orthorhombic Ge₄Hf₂Ni₄W (space group Immm) / GGA-PBEsol / volume per atom: 14 A^3/atom
Ta12CoRh3 (space group Fm-3) / PET-OMat-S (machine-learned potential) / volume per atom: 17 A^3/atom
La2Rh3Ag (space group R-3m) / PET-MAD-S 1.6 (machine-learned potential) / volume per atom: 20 A^3/atom
TaRu (space group P4/mmm) / MACE-MPA-0 (machine-learned potential) / volume per atom: 16 A^3/atom [experimental value: volume 15.96 Å³/atom (diffraction)]
CuNiAl (space group P3m1) / GGA-PBEsol / volume per atom: 12 A^3/atom
Co5Pd3 (space group R3m), no spin / r2SCAN meta-GGA / volume per atom: 12 A^3/atom
tetragonal ordered PbSe₀.₅S₀.₅ (space group P4̄m2) / SCAN+rVV10 / volume per atom: 37 A^3/atom
orthorhombic Nb₆PbS₁₆ (space group Amm2) / GGA-PBEsol / volume per atom: 22 A^3/atom
tetragonal BrLaO₂Sn (space group I4mm) / SevenNet-l3i5+D3(BJ) (machine-learned potential) / volume per atom: 21 A^3/atom
monoclinic CrScW₄ (space group Cm), at p = 3 GPa / PET-OMAD-S (machine-learned potential) / volume per atom: 15 A^3/atom
monoclinic ordered Mg₀.₁₂₅Cd₀.₈₇₅O (space group Cm) / r2SCAN meta-GGA / volume per atom: 16 A^3/atom
monoclinic AgAuCl₄ (space group C2/m) / rev-vdW-DF2 / volume per atom: 26 A^3/atom [experimental value: AgAuCl4 (C2/c): volume 24.88 Å³/atom (diffraction)]
orthorhombic ordered In₀.₅Ga₀.₅P₀.₅Sb₀.₅ (space group Pmmm) / GGA-PBEsol / volume per atom: 21 A^3/atom
orthorhombic Cu₃Ta₁₃ (space group Amm2) / PET-MAD-S 1.6 (machine-learned potential) / volume per atom: 17 A^3/atom
MoCu3RuNi3 (space group Aem2) / SevenNet-0 (machine-learned potential) / volume per atom: 12 A^3/atom
orthorhombic CSr₃ (space group Cmme) / rev-vdW-DF2 / volume per atom: 37 A^3/atom